DFT results

compound, symmetry, method, result, expt.
Ag5Cl8Cr, No. 65, r²SCAN+U, a-axis electron effective mass 14 m_0, -
Mg4P6N12Te, I-43m, r2SCAN, electric field gradient (EFG) Vzz at magnesium nuclei 0.41 ×10²¹ V/m²; asymmetry parameter of the electric field gradient at Mg 0.00; magnitude of CQ(Mg) 1.95 MHz; max. NQR freq. (Mg) 0.585 MHz; electric field gradient (EFG) Vzz at phosphorus nuclei -0.85 ×10²¹ V/m²; asymmetry parameter of the electric field gradient at P 0.00, -
CrNb2Te4, No. 12, r2SCAN, "volume dependence of the magnetic moment, ∂ln m/∂ln V 0.64; bulk modulus of elasticity 62.8 GPa", -
C7H4O6Ru, No. 14, r²SCAN+rVV10, formation energy per atom -0.6 eV per atom, -
Sc2Rh4ZnIn, P4/mmm, r2SCAN, formation energy per atom -0.9 eV per atom, -
Ag2CdSnTe3S, Cm, r²SCAN+rVV10, electron m* at 17° relative to the a axis 0.080 m_0; me* along b 0.097 m_0; electron mass 17° off the ab-plane normal 0.10 m_0, -
Ni7Cu3, C2/m, r2SCAN, average volume per atom 11 Å^3/atom, -
AuNa2P, No. 63, r²SCAN with spin–orbit coupling, magnitude of the valence-band spin splitting 0.00 meV; valence-band spin-splitting constant 0.00 eV Å; SOC-induced conduction-band spin splitting 0.00 meV; spin-splitting coefficient α for conduction electrons 0.00 eV Å, -
Au2Mg3Zr, No. 26, r2SCAN, g(EF) 0.51 per eV per atom, -
BaPb5S6, No. 12, r²SCAN+rVV10, mean Bader atomic volume of barium 25.9 Å^3; mean Bader atomic volume of lead 24.9 Å^3; mean Bader atomic volume of sulfur 29.4 Å^3, -
Ag2CaZn, No. 62, r2SCAN, absorptive part of the interband relative permittivity at 0.5 eV 76; absorptive part of the interband relative permittivity at 0.75 eV 49; absorptive part of the interband relative permittivity at 1 eV 35; absorptive part of the interband relative permittivity at 1.25 eV 26; absorptive part of the interband relative permittivity at 1.5 eV 19; absorptive part of the interband relative permittivity at 2 eV 13, -
Cu4LaO8Sr3, No. 26, r²SCAN+U, dNN(Cu–O) 1.80 Å; dNN(La–O) 2.47 Å; dNN(Sr–O) 2.58 Å, -
Pd4BiSb, C2/m, r2SCAN, reflectivity (450 nm) 53 %; reflectivity (550 nm) 51 %; reflectivity (633 nm) 56 %; reflectivity (650 nm) 57 %, -
C7H8CuN4S2, No. 2, r²SCAN+rVV10, mh* at 7° from [110] 20 m_0; hole effective mass at 4° from the c* axis 49 m_0, -
Ho2Pb3S12Sn3, No. 26, r2SCAN, a-axis electron effective mass 0.37 m_0; me* along c 0.40 m_0; me* along b 0.87 m_0, -
CrGeMo2, No. 131, r2SCAN, dNN(Cr–Cr) 2.40 Å; dNN(Mo–Mo) 2.43 Å; dNN(Mo–Ge) 2.69 Å, -
Sn2SrZn2, No. 11, r2SCAN, electric field gradient (EFG) Vzz at strontium nuclei 1.69 ×10²¹ V/m²; asymmetry parameter of the electric field gradient at Sr 0.08; magnitude of CQ(Sr) 12.5 MHz; max. NQR freq. (Sr) 2.08 MHz, -
Mo2Rh, No. 139, r2SCAN, "Drude plasma energy ħΩ_p 6.38 eV; root-mean-square Fermi velocity 7.52 ×10⁵ m/s; figure of merit ρ0λ 9.63 ×10⁻¹⁶ Ω m²; ωp,min 5.67 eV; Drude plasma energy (maximum over directions) 6.71 eV; best-axis ρλ 8.65 ×10⁻¹⁶ Ω m²", -
CaYAlO4, I4mm, r2SCAN, mean Bader atomic volume of calcium 11.2 Å^3; mean Bader atomic volume of yttrium 12.4 Å^3; mean Bader atomic volume of aluminum 3.0 Å^3; mean Bader atomic volume of oxygen 12.9 Å^3, -
Ca2Ga3Ni2, No. 12, r2SCAN, bandwidth of hyperbolic dispersion 0.00 eV; ⟨ε2^inter⟩ (800–2500 nm) 29, -
BiSr, No. 123, r²SCAN+rVV10, mean Bader charge on strontium atoms 1.35 e; mean Bader charge on bismuth atoms -1.35 e, -
La2Y2In, R-3m, r2SCAN, g(EF) 0.90 per eV per atom, -
Sc2NiSi, Amm2, r2SCAN, bandwidth of hyperbolic dispersion 0.33 eV; ⟨ε2^inter⟩ (800–2500 nm) 33, -
LaO3Sc, No. 194, r2SCAN, average volume per atom 15 Å^3/atom, LaO3Sc (Pnma): volume = 13.31 Å³/atom (diffraction)
Co4RhTa, No. 216, r2SCAN, average volume per atom 12 Å^3/atom, -
F12Tl2V3Zn, No. 12, r²SCAN+U, thallium 6s occupation number per atom 1.9; Tl 6s-band center vs. EF (occupied states) -5.70 eV; thallium 6p occupation number per atom 0.3; Tl 6p-band center vs. EF (occupied states) -6.30 eV; zinc 3d occupation number per atom 10; Zn 3d-band center vs. EF (occupied states) -6.25 eV, -
Ba2PtSr2, No. 123, r2SCAN, Re εr at 633 nm wavelength -8.4; Im(ε) at 633 nm 8.1, -
AgCs2F6Ga, No. 225, r²SCAN shifted to the HSE06 gap, "direct absorption onset at α = 10 μm⁻¹ 8.14 eV; linear absorption coefficient (direct transitions, 589 nm) 0.00 per μm; limiting efficiency of a 0.5-micrometre-thick solar cell based on the direct absorption spectrum 0.0 %", -
B2Cs2O13S3, No. 14, r2SCAN, energy above the hull (EAH) 0.0 meV per atom; E_coh per atom 4.89 eV per atom; theoretical density 3.25 g/cc, -
Cu3GaLa2Sn4, No. 115, r2SCAN, bandwidth of hyperbolic dispersion 0.00 eV; ⟨ε2^inter⟩ (800–2500 nm) 40, -
C2H4N8O2Rb2, No. 14, r²SCAN+rVV10, a-axis electron effective mass 2.7 m_0; me* along b 14 m_0; me* (⊥ ab) 26 m_0, -
Ce2Mg17Ru4, No. 121, r2SCAN, worst-axis ρ0λ 36.6 ×10⁻¹⁶ Ω m², -